First-principles data

We ran WC on CrCuSrS3 (P21/m) (spins up-down-up-down) and found that its largest spin moment on one atom is 2.558 μB and its energy relative to the parallel start is 14.73 meV per Cr atom. When PbMoO2 (P3m1) is calculated with PBEsol+DMFT, the calculated band gap is 0.00 eV. We ran DD-r2SCANH on C6H6N4O2 (P-1) (at 2 GPa) and found that its calculated band gap is 5.50 eV. We ran RPA@r2SCAN on CuPt (Pmmn) and found that its energy of formation is -0.12 eV/atom. We ran LDA on Zn3Mg4O7 (R-3m) (-1% biaxial strain in the (0001) plane) and found that its calculated smallest direct gap is 2.330 eV. We ran r2SCAN on In4PAs3 (Amm2) and found that its shear modulus (Hill average) is 30.28 GPa, its Young's modulus (Hill average) is 77.83 GPa, its Poisson's ratio (Hill average) is 0.285, its Vickers hardness (empirical estimate) is 4.573 GPa and its longitudinal speed of sound in a polycrystal is 4.342 km/s. We ran PBEsol on YCuTe2 (C2/m) and found that its lowest optical phonon at the zone centre (negative if imaginary) is 53.78 cm⁻¹. When Co8Fe (I4/mmm) is calculated with vdW-DF-C09, the density of states within about 0.2 eV of the Fermi level is 1.086 states/eV per atom, the spin polarisation near the Fermi level is -69.92 % and the largest spin moment on one atom is 2.584 μB. We ran BLYP on Cu2Co (P-3m1) (remark: without LO-TO splitting) and found that its top optical phonon is 222 cm-1. We ran r2SCAN on Ni3Pt2CoFe2 (Pmmm) and found that its volume is 12.3 Å³/atom. When CuAgCo4 (Amm2) is calculated with EAM (force field), the volume is 12.4 Å³/atom. We ran PBEsol on Pt2CoSc3 (P4/mmm) (+0.75% biaxial strain in the (001) plane) (remark: doubtful) and found that its spin polarisation near the Fermi level is -6.07 % and its largest spin moment on one atom is 0.579 μB. We ran PBEsol on ZnNiCl6 (R-3) (on the lattice of NiCuCl6) and found that its calculated band gap is 0.28 eV. We ran PBEsol on AuCoBa4 (C2/m) (on the lattice of Ba4PtAu) (remark: doubtful: the average over energy may be far from the value at the Fermi level itself, and can even change the other way) and found that its density of states within about 0.2 eV of the Fermi level is 0.728 states/eV per atom. When Ag2GeS3 (Cmc21) (+1.6% biaxial strain in the (100) plane) is calculated with GW (G0W0@r2SCAN), the calculated smallest direct gap is 1.737 eV. In experiments on unstrained Ag2GeS3 (Cmc21), the smallest direct gap is 2.13 eV (powder, UV-vis diffuse reflectance). When Hf5N4 (I4/m) (-3.6% biaxial strain in the (110) plane) is calculated with r2SCAN, the lattice constant c is 4.394 Å, the density is 14.35 g/cm³, the mean distance to the nearest neighbour is 2.180 Å, the shortest distance from N to its first shell of neighbours is 2.158 Å, the longest distance from N to its first shell of neighbours is 2.300 Å and the strain normal to the (110) plane is 2.988 %.